Calculated properties

According to hybrid DFT (HSE06), monoclinic AgCd$_2$GaTe$_4$ (space group Pm, #6) has a volume per atom of 33.5 Å^3/atom. At the DFT-PBEsol level, monoclinic ordered MgTe$_{0.25}$S$_{0.75}$ (space group Cm, #8) shows a volume per atom of 24.9 Å^3/atom. At the SevenNet-0 (machine-learned potential) level, tetragonal TaMnPt$_6$ (space group P4/mmm, #123) shows a volume per atom of 15.7 Å^3/atom. According to GAM, cubic NaAg$_3$ZrS$_4$ (space group P-43m, #215) has a volume per atom of 27.5 Å^3/atom. At the TPSS level, tetragonal Pb$_2$TiSnO$_6$ (space group I4mm, #107) shows a volume per atom of 13.1 Å^3/atom. At the MACE-MPA-0 (machine-learned potential) level, tetragonal ZrPd$_2$Zn$_2$ (space group P4/mbm, #127) shows a volume per atom of 16.0 Å^3/atom. According to r²SCAN+D3(BJ), NbMoS3Se (space group Pm) has a volume per atom of 19.1 Å^3/atom. At the r²SCAN+D3(BJ)-ATM level, monoclinic La$_2$ScInO$_6$ (space group P2$_1$/c, #14) shows a volume per atom of 13.6 Å^3/atom. According to hybrid DFT (HSE06), orthorhombic Cd$_2$Zn$_3$S$_3$Se$_2$ (space group Imm2, #44) has a volume per atom of 23.3 Å^3/atom. At the r²SCAN+D3(BJ)-ATM level, hexagonal ScPtZn (space group P-62m, #189) shows a volume per atom of 17.1 Å^3/atom. According to DFT-PBEsol, Ru4Ni3 (space group C2/m) has a volume per atom of 12.1 Å^3/atom. According to DFT-PBEsol, tetragonal BeCuAgCl$_4$ (space group I-4, #82) has a volume per atom of 22.0 Å^3/atom. According to DFT-PBEsol, monoclinic HgC$_4$N$_2$H$_4$Br$_2$ (space group C2/m, #12) has a volume per atom of 14.5 Å^3/atom. In experiments on HgC4N2H4Br2 (C2/m), the volume is 14.24 Å³/atom (100 K, diffraction). According to hybrid DFT (HSE06), Ir4Rh6Ni3Pt (space group P1) has a volume per atom of 13.2 Å^3/atom. According to PET-OMat-S (machine-learned potential), tetragonal ZrCuGeAs (space group P4/nmm, #129) has a volume per atom of 16.8 Å^3/atom. At the PET-MAD-S 1.6+D3(BJ) (machine-learned potential) level, monoclinic ordered Hg$_{0.75}$Zn$_{0.25}$Te (space group Pc, #7) shows a volume per atom of 33.0 Å^3/atom. According to DFT (r2SCAN), tetragonal LaRh$_4$Sn$_6$ (space group I-42m, #121) has a volume per atom of 21.6 Å^3/atom. At the DFT (r2SCAN) level, tetragonal Y$_5$FeTe$_4$ (space group I4/m, #87) shows a volume per atom of 28.6 Å^3/atom. At the DFT (r2SCAN) level, rhombohedral Ba$_2$Pt$_6$GeAs (space group R-3m, #166) shows a volume per atom of 21.7 Å^3/atom. According to DFT (r2SCAN), cubic CuAlGe (space group F-43m, #216) has a volume per atom of 15.8 Å^3/atom. According to DFT-PBEsol, orthorhombic Mg$_2$CoRhSi (space group Pmc2$_1$, #26) has a volume per atom of 14.9 Å^3/atom. At the DFT (r2SCAN) level, CsBaTeF (space group P4/nmm) shows a volume per atom of 34.5 Å^3/atom. According to EAM (force field), NiAu3 (space group P4/mmm) has a volume per atom of 15.5 Å^3/atom. At the LAK level, monoclinic ordered SrAs$_{1.5}$P$_{1.5}$ (space group Cm, #8) shows a volume per atom of 25.0 Å^3/atom. At the hybrid DFT (HSE06) level, monoclinic Hf$_3$TiV$_2$Ta$_4$C$_{10}$ (space group Pm, #6) shows a volume per atom of 10.9 Å^3/atom. According to PET-OMat-S (machine-learned potential), monoclinic K$_2$CaBr$_4$ (space group C2/m, #12) has a volume per atom of 35.6 Å^3/atom. According to hybrid DFT (HSE06), tetragonal Hf$_2$SiGeO$_8$ (space group I-4m2, #119) has a volume per atom of 11.1 Å^3/atom. According to DFT-PBEsol, monoclinic Ti$_2$Pt$_6$CuAg$_3$ (space group Cm, #8) has a volume per atom of 15.0 Å^3/atom. According to PET-OMAD-S+D3(BJ) (machine-learned potential), monoclinic Mg$_3$HfTi$_2$N$_6$ (space group C2/m, #12) has a volume per atom of 9.9 Å^3/atom. At the DFT-PBEsol level, hexagonal CoGa$_2$Al$_6$ (space group P-62m, #189) shows a volume per atom of 15.6 Å^3/atom. According to DFT-PBEsol, monoclinic La$_2$CuPd$_5$Al (space group Cm, #8) has a volume per atom of 18.2 Å^3/atom. According to LDA+U, cubic Ca$_2$ScCuO$_6$ (space group Fm-3m, #225) has a volume per atom of 10.9 Å^3/atom.